compound, symmetry, system, theory, remark, result, expt.
TiMo2TaSi4, Pmm2, -, PET-OMAD-S (machine-learned potential), -, V/N 14.6 Å³ per atom, -
C₂N₂S, "Pbca, #61", +2% isotropic strain within the (100) plane, RS-DDH, -, calculated lowest direct bandgap 6.691 eV, -
LuSc₂ZnN, "P4/mmm, #123", -, r2SCAN, -, mean density of states in a window of roughly ±0.2 eV centred on EF 0.611 states/eV per atom; Hill shear modulus 83.22 GPa; VRH-averaged elastic modulus E 198.9 GPa; stiffness matrix element C11 208.1 GPa; stiffness matrix element C12 71.71 GPa; stiffness matrix element C13 46.03 GPa, -
LiCuAg2Cl4, Amm2, -, PET-OMat-S+D3(BJ) (machine-learned potential), -, V/N 22.3 Å³ per atom, -
Sn₃PbO₈, "Pm, #6", -, CAM-B3LYP, -, calculated lowest direct bandgap 4.906 eV; median of the energy distribution of optical transitions 12.66 eV, -
Ni₃AuIn₂, "P6/mmm, #191", -1.6% isotropic strain within the (0001) plane, r2SCAN, -, calculated band gap Eg 0.00 eV, -
L12 Ni₃Sn, -, -0.5% isotropic strain within the (001) plane, OFR2, -, mean Fermi speed 1.490 10⁵ m/s; energy relative to the unstrained structure 0.475 meV atom⁻¹; direction-averaged in-plane stress σip (positive for tension) -1.438 GPa, -
montroydite (mercury oxide), -, [100] axis strained uniaxially by -0.75%, r²SCAN+D3(BJ), -, lowest ω_opt(Γ) (< 0 if imaginary) 36.73 cm^-1, -
MoN, F-43m, -, RPA@r²SCAN, -, ΔEf 0.05 eV per atom, MoN (phase not stated): formation enthalpy = -70 kJ/mol
YRu, "Pm-3m, #221", -, PET-OMAD-S (machine-learned potential), -, polycrystalline P-wave velocity 4.397 km/s; transverse acoustic velocity vT in polycrystalline form 2.128 km/s; elastic-constant Debye temperature TD 267.5 K, -
scandium(III) phosphate (ScPO₄), "Cmcm, #63", -, MS1, doubtful, direction-averaged hole mass mh (harmonic mean) 1.935 m0, -
Ag6Si2O7, C2/m, -, MACE-MPA-0 (machine-learned potential), -, V/N 15.0 Å³ per atom, volume = 14.11 Å³/atom (diffraction)